Benchmark for Sc2S3 (Fddd)

Band gap
- calculated, WC: 0.95 eV
- calculated, r2SCAN0: 2.78 eV
- calculated, GW (G₀W₀@r2SCAN): 2.50 eV
- calculated, PBE0: 2.69 eV
- calculated, r2SCAN+D3(BJ): 1.30 eV
- calculated, DFT-PBEsol: 0.82 eV
- calculated, DFT (LDA): 0.87 eV
- calculated, DFT-HSE06: 1.99 eV
- calculated, rev-vdW-DF2: 0.87 eV
- calculated, LC-ωPBE: 6.69 eV
- calculated, vdW-DF3-opt2: 0.88 eV
- calculated, vdW-DF2: 1.10 eV
- calculated, DFT-r2SCAN: 1.38 eV
- calculated, r2SCAN+rVV10: 1.30 eV
- measured: 2.8 eV
- measured: 2.78 eV
- measured: 2.53 eV (powder, diffuse reflection spectroscopy)